DFT results

AlPb2NbO6 (aluminum lead niobium oxide) [Pmm2] was studied in HSE06, where its calculated band gap equals 2.81 eV.

Experimentally, Co (P63/mmc) has a = 2.507, c = 4.069 Å (hcp, 298 K) and a density of 8.9 g/cm³ (α, hexagonal). Within PBEsol, hcp cobalt metal [P6_3/mmc] is found to have a lattice constant a of 2.453 Å, a lattice constant c of 3.962 Å, a density of 9.476 g/cm³ and a mean distance to the nearest neighbour of 2.435 Å.

Experimentally, NiGe (Pnma) has a = 5.381, b = 3.428, c = 5.811 Å (on the paper's own axes). Within PBEsol, orthorhombic nickel monogermanide [Pnma] is found to have a lattice constant a of 5.298 Å, a lattice constant b of 3.460 Å, a lattice constant c of 5.726 Å, a density of 8.312 g/cm³, a mean distance to the nearest neighbour of 2.324 Å and a shortest distance from Ge to its first shell of neighbours of 2.324 Å.

Within PBE0@PBE, K2NbO6Sb [Pmm2] (-1% isotropic strain within the (100) plane) is found to have a calculated band gap of 3.21 eV.

Pd9In2Sn intermetallic [P-3m1] was studied in WC, where its volume equals 15.9 Å³/atom.

Hf2GeSiO8 [I-4] was studied in HSEsol, where its calculated smallest direct gap equals 6.559 eV.

Experimentally, CdFe2O4 (alloy, Fd-3m) has a smallest direct gap of 2.1 eV (film, 130 nm, optical absorption). Within PBE, CdFe2O4 (cadmium iron oxide) [I4_1/amd] ((001)-plane biaxial strain: +2%, cell clamped out of plane) (remark: doubtful: the gap is so narrow that the bands may be crossed or inverted) is found to have a calculated smallest direct gap of 0.131 eV.

Within PET-OMAD-S+D3(BJ) (machine-learned potential), As4Cd2KRbY2 [Cm] ((001)-plane biaxial strain: +3%, cell clamped out of plane) is found to have an energy relative to the unstrained cell of 14.79 meV/atom and a mean in-plane stress, positive in tension of 2.915 GPa.

Within optB88-vdW, Ru2PtNi [P2/m] (at 6 GPa) is found to have a volume of 13.4 Å³/atom.

Hg3Zn2SeTe4 [R3m] (-1% biaxial strain in the (0001) plane) was studied in PBEsol, where its calculated band gap equals 0.00 eV.

Within PBE, Nb4Ni3Zn5 intermetallic [P6_3/mmc] is found to have a volume of 14.3 Å³/atom.

Within SevenNet-0 (machine-learned potential), LuNbO4 (lutetium orthoniobate) [Cmmm] is found to have a shear modulus (Hill average) of 72.58 GPa, a Young's modulus (Hill average) of 190.8 GPa, a Poisson's ratio (Hill average) of 0.315, a longitudinal speed of sound in a polycrystal of 6.195 km/s, a transverse speed of sound in a polycrystal of 3.222 km/s and an elastic Debye temperature of 454.9 K.

Within PET-OMat-S (machine-learned potential), PdCu5Sn2 [Pmm2] (remark: without LO-TO splitting) is found to have a highest zone-center phonon of 207 cm-1.

Sn7Si5 (tin silicide) [C2] was studied in PBEsol, where its mean distance from the Sn site to its 4 nearest neighbours equals 2.685 Å.

Within r2SCAN+rVV10, Au2CuSn3 intermetallic [C2/m] is found to have a density of states within about 0.4 eV of the Fermi level of 0.334 states/eV per atom.

Within LDA, NaCl-type magnesium selenide is found to have a volume of 20.2 Å³/atom.